DFT results

rutile GeO2 by HSE06 => calculated energy gap 3.82 eV [experiment: band gap 4.6 eV (rutile)]
NiGaAs (P4/nmm) by LDA => calculated energy gap 0.00 eV
half-Heusler LiMgP (F-43m) by MN12-L => calculated energy gap 1.88 eV [experiment: band gap 2.3 eV (cubic MgAgAs type (C1b, half-Heusler), powder, 300 K, UV-Vis diffuse reflectance)]
Pt2CuZn (I4/mmm) by HSE06 => calculated energy gap 0.00 eV
LuCuO2 (P63/mmc), under biaxial strain of -1.5% in the (10-10) plane by PBEsol+D3(BJ) => calculated energy gap 2.49 eV
NiCN2 (R-3m), under biaxial strain of -3% in the (0001) plane by evGW0@r2SCAN => calculated energy gap 3.26 eV
Hf5Ag (P4/mmm) by LDA => calculated energy gap 0.00 eV
CdZn3Te4 (R3m), uniaxial [11-20] strain of +1.5% by PBE0 => calculated energy gap 2.51 eV
Mg3BN3 (P4/mmm), -2% biaxial strain in the (001) plane by rVV10 => calculated energy gap 0.43 eV
InAuCu2Sn8 (I4/mmm) by WC => calculated energy gap 0.00 eV
CaPdO3 (Cmcm) by GW (G₀W₀@r2SCAN) => calculated energy gap 2.06 eV
MgZnO2 (I41/amd), under 7.5 GPa pressure by LDA => calculated energy gap 2.44 eV [experiment: MgZnO2 (alloy, P63mc): band gap 4.5 eV (film)]
L12 CrPd3 (Pm-3m), -1.5% axial strain along [001] at fixed cross-section by GGA-PBEsol => calculated energy gap 0.00 eV
MgLa2O4 (Imma) by r²SCAN => calculated energy gap 3.62 eV
zincblende CdSe, -2.4% axial strain along [111] at fixed cross-section by DD-r2SCANH => calculated energy gap 1.59 eV [experiment: unstrained CdSe (sphalerite, F-43m): band gap 1.7 eV (300 K, direct)]
TiTaCu (P4/nmm), under 3 GPa pressure by r²SCAN => calculated energy gap 0.00 eV